HgZn2SeTe2 (space group P3m1), -1.2% biaxial strain parallel to (0001) by PBE+D3 -> atomic volume 28.0 Å³/atom
Ta3NbC4 (space group Cmmm), -3% uniaxial strain along [001] by PBEsol -> density of electronic states g(E) within roughly 0.2 eV on either side of the Fermi level 0.330 states/eV per atom
In2AlN2P (space group Pm) by PBE -> density of electronic states g(E) within roughly 0.4 eV on either side of the Fermi level 0.063 states/eV per atom
BaLaGaO4 (space group I4mm), [001] axis strained uniaxially by -3% by PBE -> calculated bandgap energy 3.07 eV
NiAs-type MnSe, [1-100] axis strained uniaxially by +1% by PBE -> lattice constant a 3.814 Å, c lattice constant 6.159 Å, mass density 5.770 g/cm³, mean distance to the closest neighbouring atom 2.676 Å, minimum distance from Se to its nearest neighbors 2.676 Å, longest Se–neighbour distance in the first coordination sphere 2.691 Å; vs observed: unstrained MnSe (NiAs type, P63/mmc): a = 3.87, c = 6.3 Å (powder, 4.2 K, neutron diffraction); unstrained MnSe (cubic, Fm-3m): density = 5.59 g/cm³ (288 K)
B3Sb2As (space group Imm2) by PBEsol -> atomic volume 16.4 Å³/atom
NaBiCl4, two-dimensional structure, +2% equibiaxial in-plane strain by MACE-MPA-0 (machine-learned potential) -> energy relative to the unstrained structure 1.975 meV/atom, average in-plane stress (tensile positive) 0.299 N/m
Ba2ZrTiO6 (space group P4/mmm), +2% biaxial strain parallel to (110) by r2SCAN (remark: doubtful) -> directionally averaged hole effective mass (harmonic mean) 1.406 m₀
rocksalt LiCl, +1% biaxial strain parallel to (001) by r2SCAN -> wavenumber of the lowest-lying optical phonon at the Brillouin zone centre (negative if imaginary) 169.2 cm-1, orientationally averaged electronic relative permittivity ε_r,∞ 2.811, orientationally averaged refractive index in the long-wavelength limit 1.677, optical anisotropy Δn (n_e − n_o) -0.003; vs observed: unstrained LiCl (Fm-3m): electronic permittivity = 2.78, refractive index = 1.662 (at 589.3 nm, immersion method)
willemite-II Si3N4 (space group I-43d), -2.4% uniaxial strain along [111] by GFN1-xTB (tight binding) -> atomic volume 10.3 Å³/atom; vs observed: unstrained Si3N4 (P63/m): volume = 10.40 Å³/atom (295 K, diffraction)
Hg4SeTe3 (space group R3m) by MACE-MPA-0+D3(BJ) (machine-learned potential) -> atomic volume 34.0 Å³/atom
Se (space group C2/m), pressure: 2 GPa by PBE+D3 (remark: doubtful) -> density of electronic states g(E) within roughly 0.2 eV on either side of the Fermi level 0.269 states/eV per atom